Calculated properties

Within r2SCAN+SOC, tantalum replacing strontium in SrYZn₂Ga₂ [C2/m, monoclinic] (1 in 4) is found to have a DOS within ~0.4 eV of EF of 0.316 states/eV per atom.
Ca₅N₂SeS [Cm, monoclinic] was studied in PBEsol, where its excess enthalpy over a mechanical mixture of C2/m Ca₅N₂Se₂ and C2/m Ca₅N₂S₂ equals 2.400 meV per atom.
Within HSE06, hafnium replacing niobium (next to 2 As and 4 P) in ordered Ta₀.₅Nb₀.₅As₀.₅P₀.₅ [P1, triclinic] (1 in 12) is found to have a calculated E_LUMO − E_HOMO of 0.000 eV.
Within r2SCAN, a Ba₂Sr₃Ca₄(100) slab [C2/m, monoclinic] (8.3 Å film) is found to have a surface energy of 0.47 J/m².
an AuAgIn(110) slab [I4mm, tetragonal] (10.1 Å film) was studied in HSE06 (remark: doubtful), where its WF equals 4.44 eV.
Within HSE06, Nb substituting for Hf in HfGaF5 [C2/c] (1 in 4) (remark: doubtful: differences from other cells or methods may come from unequal k-meshes, smearings or other settings) is found to have a largest local magnetic moment (spin contribution) of 0.544 μ_B.
a Na₂ThP₂(101̄1) slab [P3̄m1, trigonal] (10.1 Å film) was studied in r2SCAN-L, where its calculated Eg (direct) equals 1.534 eV.
Within PET-OMAD-S (machine-learned potential), ordered InAs₀.₂Sb₀.₈ [R3̄m, rhombohedral] (remark: without LO-TO splitting) is found to have an ω_max(Γ) of 117 cm-1.
Ba3IrO7 [P4/mbm] was studied in SevenNet-0 (machine-learned potential) (remark: without LO-TO splitting), where its ω_max(Γ) equals 646 cm-1.
a Rh₃Al₄(0001) slab [R3̄m, rhombohedral] (6.7 Å film) was studied in r2SCAN, where its surface energy equals 1.65 J/m².
Within r2SCAN, a TaMoO₄(100) slab [I4₁md, tetragonal] (3.4 Å film) is found to have a mean nearest-neighbor separation of 1.928 Å, a distance between the top and bottom atomic planes of the slab of 2.556 Å and a shortest interatomic distance of 1.849 Å.
A (112̄0) surface slab of TiSe (about 8 Å thick, with Te for the outermost Se) was studied in PBEsol, where its WF equals 4.09 eV.
a SrHOCl(112̄0) slab [P6₃mc, hexagonal] (6.2 Å film) was studied in r2SCAN+D4, where its E_vac − E_CBM equals 1.26 eV.
Within HSE06, tellurium replacing selenium in perovskite CuSeO₃ [Pnma, orthorhombic] (12.5% Te) is found to have a calculated E_LUMO − E_HOMO of 2.961 eV, a net μ_spin per cell of 8 μ_B and a largest local magnetic moment (spin contribution) of 0.749 μ_B.
Lead replacing tin in pyrite-type SnO₂ (1 in 8) was studied in HISS, where its calculated width of the largest electronic gap close to EF equals 3.513 eV and its calculated E_LUMO − E_HOMO equals 3.513 eV. When SnO2 (P42/mnm) is measured, the band gap is 3.5 eV (n-type electrode).
3R-CuGaO₂ was studied in HSE06, where its calculated band gap equals 2.47 eV. Measurements on CuGaO2 (R-3m) find a band gap of 2.55 eV (powder, optical absorption).
a VPd(001) slab [P4/nmm, tetragonal] (11.9 Å film) was studied in r2SCAN+D3(BJ)+SOC (remark: doubtful), where its DOS within ~0.2 eV of EF equals 1.203 states/eV per atom.
a Rb₅Au₃O₂(100) slab [Pbam, orthorhombic] (14.6 Å film) was studied in AM05, where its calculated Eg (direct) equals 0.692 eV.
Within SOGGA11, a neutral silicon monovacancy (site 3 of 3) in ordered Sn₀.₄Si₀.₆ [I4̄m2, tetragonal] (30-atom cell, Si-rich) (remark: doubtful: it includes the strain energy of another functional's geometry) is found to have a formation energy E_f of 1.02 eV.
A neutral Pd vacancy in BaSr3Pd [Pm-3m] (35-atom cell, from the pure elements) was studied in r2SCAN, where its formation energy E_f equals 1.20 eV.
a CsPo(112̄0) slab [P6₃/mmc, hexagonal] (6.2 Å film) was studied in r2SCAN+rVV10 (remark: doubtful: it includes the strain energy of another functional's geometry), where its surface energy equals 0.26 J/m².
Within MACE-MPA-0 (machine-learned potential), RuIr4 [I4/m] is found to have a cell volume per atom of 14.3 A^3/atom.
A neutral iodine monovacancy (5-fold site) in Li₂MgI₄ [Cmmm, orthorhombic] (42-atom cell, from the pure elements) was studied in HSE06 (remark: doubtful: it includes the strain energy of another functional's geometry), where its formation energy E_f equals 3.51 eV.
Within B3PW91, delafossite CuInO2 [R-3m] is found to have a calculated width of the largest electronic gap close to EF of 2.036 eV and a calculated E_LUMO − E_HOMO of 2.036 eV.
YCu2AlGa [Fmm2] was studied in PET-OMAD-S (machine-learned potential), where its cell volume per atom equals 16.8 A^3/atom.
Y₃Cu₄Si₃Ge [Imm2, orthorhombic] was studied in r2SCAN, where its ρ_calc equals 6.053 g cm⁻³, its mean nearest-neighbor separation equals 2.595 Å, its a equals 4.133 Å, its lattice constant b equals 13.74 Å, its unit-cell edge length c equals 6.550 Å and its average distance between Si and its 3 nearest neighbours equals 2.476 Å.
Within vdW-DF2, cadmium replacing gallium in Sc₂RhGa₃ [P6₃/mmc, hexagonal] (1 in 18) (remark: doubtful: it includes the strain energy of another functional's geometry) is found to have a ΔE_sub of 0.54 eV.
Within PBEsol, silicon replacing selenium in 1T-PtSe₂ [P3̄m1, trigonal] (1 in 18) is found to have a DOS within ~0.4 eV of EF of 0.240 states/eV per atom.
Within PBEsol, Ru₃PtNi₂ [Pmma, orthorhombic] is found to have a DOS within ~0.4 eV of EF of 1.449 states/eV per atom.
Within r2SCAN+D3(BJ), TiRh₄Zn₂Ge [P4/mmm, tetragonal] is found to have a DOS within ~0.4 eV of EF of 0.308 states/eV per atom.
Co substituting for Mn in ZrTi3Mn2 [P4/mmm] (25% Co) was studied in PBEsol, where its DOS within ~0.4 eV of EF equals 1.021 states/eV per atom.
Within PET-OMat-S (machine-learned potential), the (100) surface of LaRuIrB2 [I-4m2] (3.9 Å film) is found to have a surface energy of 1.90 J/m².